beta-AgI (P63mc): theory against experiment

Debye temperature
- calculated, MACE-MPA-0+D3(BJ) (machine-learned potential): 89.33 K
- calculated, GFN1-xTB (tight binding): 134.3 K
- calculated, LDA: 100.6 K
- calculated, PBEsol: 109.3 K
- calculated, r2SCAN+rVV10: 88 K
- experiment: 116 K (β, single crystal)

Shear modulus
- calculated, GFN1-xTB (tight binding): 9.39 GPa
- calculated, LDA: 5.37 GPa
- calculated, HSE06: 5.69 GPa
- calculated, vdW-DF2: 3.91 GPa
- calculated, HSE06+D3: 3.98 GPa
- calculated, MS2: 5.48 GPa
- calculated, PBE: 6.12 GPa
- calculated, PBE+D3: 4.37 GPa
- calculated, optB86b-vdW: 4.47 GPa
- calculated, PBE0: 5.67 GPa
- calculated, r2SCAN+rVV10: 4 GPa
- calculated, PBEsol: 6.38 GPa
- calculated, r2SCAN+D4: 4.49 GPa
- calculated, r²SCAN: 4.94 GPa
- experiment: 4.39 GPa (wurtzite, 298 K, Hill average of measured single-crystal constants, ultrasonic pulse)
- experiment: 4.4 GPa (β)

Formation energy
- calculated, revPBE: -0.294 eV/atom
- calculated, r2SCAN+rVV10: -0.247 eV/atom
- calculated, r2SCAN+D4: -0.277 eV/atom
- calculated, r2SCAN+rVV10, corrected for spin-orbit coupling: -0.232 eV/atom
- calculated, revPBE+D3: -0.071 eV/atom
- calculated, PBE0: -0.433 eV/atom
- calculated, r²SCAN: -0.308 eV/atom
- calculated, HSE06: -0.423 eV/atom
- calculated, r2SCAN, corrected for spin-orbit coupling: -0.294 eV/atom
- calculated, HSE06, corrected for spin-orbit coupling: -0.408 eV/atom
- calculated, optB88-vdW: -0.201 eV/atom
- calculated, LDA: -0.15 eV/atom
- calculated, BLYP: -0.35 eV/atom
- calculated, PBEsol: -0.354 eV/atom
- experiment: -61.8 kJ/mol, or -0.32 eV/atom (formation enthalpy, iodargyrite, 298 K)
- experiment: -14.91 kcal/mol, or -0.3233 eV/atom (formation enthalpy, iodargyrite, 298 K)

C13
- calculated, optB86b-vdW: 25.9 GPa
- calculated, HSE06: 20.1 GPa
- calculated, LDA: 34.1 GPa
- calculated, PBE+D3: 26.8 GPa
- calculated, vdW-DF3-opt2: 25.9 GPa
- calculated, PBE0: 20.5 GPa
- calculated, PBEsol: 28.02 GPa
- calculated, r²SCAN: 24.1 GPa
- calculated, r2SCAN+rVV10: 28 GPa
- calculated, B3LYP: 15.7 GPa
- calculated, HSE06+D3: 28.5 GPa
- calculated, BEEF-vdW: 16.4 GPa
- calculated, RPBE: 13.4 GPa
- calculated, HSEsol: 25.6 GPa
- experiment: 19.6 GPa (β, single crystal, 298 K, constant electric field)

C12
- calculated, PBE0: 23 GPa
- calculated, HSE06: 22.6 GPa
- calculated, OFR2: 30.1 GPa
- calculated, LAK: 24.1 GPa
- calculated, r²SCAN: 26.1 GPa
- calculated, r2SCAN+D4: 28.5 GPa
- calculated, PBEsol: 30.89 GPa
- calculated, BEEF-vdW: 18.9 GPa
- calculated, MACE-MPA-0+D3(BJ) (machine-learned potential): 27.8 GPa
- calculated, AM05: 26.1 GPa
- calculated, LDA: 37.1 GPa
- calculated, BLYP: 17.5 GPa
- calculated, revTPSS: 25.1 GPa
- calculated, PBE: 22.9 GPa
- experiment: 21.3 GPa (295 K)

Electronic dielectric constant
- calculated, HSE06: 4.38
- calculated, r2SCAN+rVV10 with independent particles and HSE06's gap: 4.59
- calculated, PBE: 5.049
- calculated, r2SCAN+rVV10 shifted to the HSE06 gap: 4.59
- calculated, r2SCAN+rVV10 and r2SCAN: 4.67
- calculated, r²SCAN: 4.59
- calculated, r2SCAN and r2SCAN+rVV10: 4.67
- experiment: 4.2 (β (wurtzite))